orthorhombic ordered Si$_{0.5}$Ge$_{0.25}$Sn$_{0.25}$ [#42] by DFT (r2SCAN) → lattice parameter along the a axis 4.050 Å, lattice parameter b 9.707 Å, cell parameter along the c axis 10.33 Å, mass per unit volume 4.047 g/cc, average nearest-neighbor distance 2.448 Å, distance from silicon to the closest atom in its first coordination shell 2.388 Å
trigonal ordered Ge$_{0.25}$Si$_{0.75}$ [#156] by DFT (PBEsol) → lattice parameter along the a axis 3.863 Å, cell parameter along the c axis 12.77 Å, mass per unit volume 3.159 g/cc, average nearest-neighbor distance 2.369 Å
D022 Al$_3$Ti [#139], at p = 3 GPa by DFT (PBEsol) → lattice parameter along the a axis 3.783 Å, cell parameter along the c axis 8.480 Å, mass per unit volume 3.524 g/cc, average nearest-neighbor distance 2.675 Å, distance from aluminum to the closest atom in its first coordination shell 2.675 Å, maximum distance from Al to its first-shell neighbors 2.841 Å [experiment: Al3Ti (I4/mmm) at ambient pressure: density = 3.36 g/cm³; Al3Ti (tetragonal, I4/mmm) at ambient pressure: a = 3.848 Å]
ZrTaC2 [R-3m] by DFT (PBEsol) → lattice parameter along the a axis 3.210 Å, cell parameter along the c axis 15.82 Å, mass per unit volume 10.45 g/cc, average nearest-neighbor distance 2.254 Å
trigonal AlIn$_2$N$_3$ [#164], [0001] axis strained uniaxially by -2.4% by DFT (PBEsol) → lattice parameter along the a axis 3.164 Å, cell parameter along the c axis 7.611 Å, mass per unit volume 7.517 g/cc, average nearest-neighbor distance 2.193 Å, distance from nitrogen to the closest atom in its first coordination shell 2.117 Å, maximum distance from N to its first-shell neighbors 2.296 Å
tetragonal CaRbAs [#129] by DFT (PBEsol) → lattice parameter along the a axis 5.107 Å, cell parameter along the c axis 7.847 Å, mass per unit volume 3.253 g/cc, average nearest-neighbor distance 3.115 Å
O3-RhNaO$_2$ by DFT (PBEsol) → lattice parameter along the a axis 3.121 Å, cell parameter along the c axis 15.23 Å, mass per unit volume 6.125 g/cc, average nearest-neighbor distance 2.137 Å [experiment: a = 3.097, c = 15.527 Å (diffraction)]
ZrTiC [R3m] by DFT (r2SCAN) → lattice parameter along the a axis 3.219 Å, cell parameter along the c axis 15.23 Å, mass per unit volume 5.508 g/cc, average nearest-neighbor distance 2.184 Å
cubic BiAgCs$_2$Br$_6$, at p = 6 GPa by DFT (r2SCAN) → lattice parameter along the a axis 10.77 Å, mass per unit volume 5.655 g/cc, average nearest-neighbor distance 2.880 Å, distance from bromine to the closest atom in its first coordination shell 2.634 Å, maximum distance from Br to its first-shell neighbors 2.748 Å, change in cell volume -14.48 % [experiment: BiAgCs2Br6 (cubic double perovskite, Fm-3m) at ambient pressure: a = 11.27 Å (single crystal, single-crystal X-ray diffraction)]
cubic TiC by DFT (PBEsol) → lattice parameter along the a axis 4.293 Å, mass per unit volume 5.026 g/cc, average nearest-neighbor distance 2.147 Å, distance from titanium to the closest atom in its first coordination shell 2.147 Å, maximum distance from Ti to its first-shell neighbors 2.147 Å [experiment: a = 4.329 Å (face-centred cubic), density = 4.95 g/cm³ (theoretical density)]
rhombohedral VTaTiC$_2$ [#160] by DFT (PBEsol) → lattice parameter along the a axis 3.032 Å, cell parameter along the c axis 21.38 Å, mass per unit volume 8.893 g/cc, average nearest-neighbor distance 2.096 Å
epsilon-Ti2N [P42/mnm] by DFT (PBEsol) → lattice parameter along the a axis 4.903 Å, cell parameter along the c axis 3.003 Å, mass per unit volume 5.050 g/cc, average nearest-neighbor distance 2.058 Å, distance from nitrogen to the closest atom in its first coordination shell 2.058 Å, maximum distance from N to its first-shell neighbors 2.059 Å [experiment: a = 4.94, c = 3.03 Å (ε, tetragonal), density = 4.913 g/cm³ (X-ray density)]